DFT results

We ran r2SCAN+rVV10 on Sr3PbSe4 (space group I-43m) and found that its volume is 30 Å³/atom.
We ran r2SCAN meta-GGA on B1 C1 La2 (space group C2/m) and found that its volume is 24 Å³/atom.
We ran r2SCAN meta-GGA on Ge4 Hf5 (space group P4<sub>1</sub>2<sub>1</sub>2) and found that its volume is 19 Å³/atom.
We ran PBE0 on Ta2VO6 (space group P42/mnm) and found that its volume is 12 Å³/atom. Experimentally, it has a volume of 11.05 Å³/atom (diffraction).
We ran r2SCAN meta-GGA on AgCuCdSiSe4 (space group I-4) and found that its volume is 24 Å³/atom.
When Cu2 Te4 W1 (space group I-42m) is calculated with r2SCAN+rVV10, the volume is 28 Å³/atom.
When O3 Pd1 Sr2 (space group Imm2) is calculated with r2SCAN+rVV10, the volume is 15 Å³/atom. In the lab, O3 Pd1 Sr2 (Immm) shows a volume of 15.10 Å³/atom (diffraction).
When In1 Mg1 Ni1 O6 Ta1 (space group R3) is calculated with r2SCAN meta-GGA, the volume is 11 Å³/atom.
We ran r2SCAN meta-GGA on Li5 N3 Ti1 (space group Pmm2) (spin-paired calculation) and found that its volume is 10 Å³/atom.
We ran r2SCAN meta-GGA on Ti4CuAu3 (space group Pmm2) and found that its volume is 16 Å³/atom.
We ran r2SCAN meta-GGA on Ba7 Gd1 K1 O32 Sr7 (space group P1) and found that its volume is 16 Å³/atom.
When MoCo3Ni8 (space group R-3m) is calculated with r2SCAN meta-GGA, the volume is 11 Å³/atom.
When Cu2 O4 Sr1 (space group I4<sub>1</sub>/amd) is calculated with HSE06 hybrid DFT, the volume is 14 Å³/atom.
We ran r2SCAN meta-GGA on CaO (space group P63/mmc) and found that its volume is 14 Å³/atom. As measured, CaO (Fm-3m) has a volume of 13.92 Å³/atom (298 K, diffraction).
When Ag1 Cs1 Po3 Th1 (space group Cmmm) is calculated with r2SCAN+rVV10, the volume is 40 Å³/atom.
We ran r2SCAN meta-GGA on AgMg2InTe4 (space group P-42m) and found that its volume is 34 Å³/atom.
When Ac1 Al8 Sr3 (space group Pmma) is calculated with r2SCAN meta-GGA, the volume is 25 Å³/atom.
When Cs1 S3 Se3 (space group P1) is calculated with r2SCAN+rVV10, the volume is 32 Å³/atom.
When Ga1 S1 (space group R3m) is calculated with r2SCAN meta-GGA, the volume is 23 Å³/atom. In experiments on Ga1 S1 (P63/mmc), the volume is 21.57 Å³/atom (diffraction).
When K2ZnZrSe3S (space group Cm) is calculated with r2SCAN+rVV10, the volume is 25 Å³/atom.
We ran r2SCAN meta-GGA on AgAuZn2 (space group Fm-3m) and found that its volume is 16 Å³/atom. Experiment gives it a volume of 15.60 Å³/atom (diffraction).
When Ca2 Cu1 O3 (space group Immm) is calculated with r2SCAN meta-GGA, the volume is 12 Å³/atom. When it is measured, the volume is 12.56 Å³/atom (diffraction).
We ran r2SCAN+rVV10 on Ge3 K2 Sr14 Te9 (space group R3) and found that its volume is 34 Å³/atom.
We ran DFT-LDA on Mo2 Os3 Si1 (space group P6<sub>3</sub>/mmc) and found that its volume is 14 Å³/atom.
When B1 F8 Sb1 (space group Cmcm) is calculated with rev-vdW-DF2, the volume is 14 Å³/atom.
When WO3 (space group I23) is calculated with r2SCAN+U, the volume is 13 Å³/atom. Measurements on WO3 (P21/c) find a volume of 13.24 Å³/atom (diffraction).
We ran r2SCAN meta-GGA on O12 Pt1 Sr4 Ti3 (space group P4/mmm) (spin-paired calculation) and found that its volume is 12 Å³/atom.
We ran r2SCAN+rVV10 on Be1 Cd1 Mg2 S4 (space group Pmn2<sub>1</sub>) and found that its volume is 21 Å³/atom.
We ran r2SCAN meta-GGA on SmF3 (space group Pnma) and found that its volume is 13 Å³/atom. When it is measured, the volume is 13.00 Å³/atom (diffraction).
We ran r2SCAN+rVV10 on BaMgO2 (space group P3121) and found that its volume is 17 Å³/atom.
When Nd2 O5 Sr2 (space group Cmcm) is calculated with r2SCAN meta-GGA, the volume is 17 Å³/atom.
We ran r2SCAN+rVV10 on Hf6 K1 N8 (space group P-3m1) and found that its volume is 14 Å³/atom.